PW91 predicts that HfVO4 [I-4m2] (remark: doubtful) has a density of states within about 0.4 eV of the Fermi level of 0.448 states/eV per atom and a spin polarisation near the Fermi level of 90.60 %.
rev-vdW-DF2 gives a two-dimensional (2D) nanosheet of PtS₂ [No. 164] (4 layers thick) an electron effective mass of 0.38 electron masses.
MACE-MPA-0+D3(BJ) (machine-learned potential) gives the neutral point defect Oᵢ in B4 MgO (O-rich case, periodic cell with 48 atoms) a formation energy of 1.0 eV.
PBE+D3(BJ) gives the neutral point defect v_Se (next to 3 Mo) in TaMoSe₄ [No. 187] (-0.75% biaxial strain in the (0001) plane, 24-atom supercell) a density of states within about 0.4 eV of the Fermi level of 0.468 states/eV per atom.
PBE+D3(BJ) predicts that the neutral point defect v_Se (next to 1 Mo and 2 W) in ordered W₀.₇₅Mo₀.₂₅SSe [No. 25] (calculated in a cell of 24 atoms) has a mean outward shift of the defect site's first shell of neighbours of -0.068 Å and a largest shift of a host atom of 0.087 Å.
PBE+D3(BJ) predicts that a two-dimensional (2D) nanosheet of rhombohedral SbI₃ (number of layers: 1) has an electron affinity of 3.9 eV.
PBE+D3(BJ) gives As2S3 [P-1] a hole mass (harmonic mean over directions) of 1.201 m_e.
r2SCAN+rVV10 predicts that the point defect Pb_Bi (site 1 of 3) in nevskite (BiSe) [No. 164] (on 1 of 18 sublattice sites) (remark: doubtful: the moment doesn't fit the electron count, so bands are partly filled on this k-mesh) has a net spin moment of the cell of 0.556 μB and a largest spin moment on one atom of 0.066 μB.
PBEsol predicts that ZrGeSi4N8 [C2/m] (remark: doubtful: the cell and its end members may not have kept one structure) has an energy of mixing from GeSi2N4 and ZrSi2N4 in the Imma structure of 35.11 meV/atom.
PBE predicts that GeSe₂ [No. 122] has a formation energy of -0.3 eV per atom. Experiment gives GeSe2 (P21/c) a formation enthalpy of -102 kJ/mol, or -0.353 eV per atom (by combustion calorimetry in fluorine).
PBEsol predicts that the (010) surface of Sr2ZnWO6 [P21/c] (11.4 Å film) has an ionization energy of 5.4 eV.
PBEsol gives NiAg₂Al₅ [No. 25] a density of states within about 0.2 eV of the Fermi level of 0.359 states/eV per atom, a shear modulus (Hill average) of 23.44 GPa and a Young's modulus (Hill average) of 65.48 GPa.